First-principles data

With GFN1-xTB (tight binding), we obtain for wurtzite InAs (space group P63mc) (+1.6% biaxial strain in the (10-10) plane) a volume of 28.5 Å³ per atom. As measured, unstrained InAs (F-43m) has a volume of 27.79 Å³/atom (diffraction).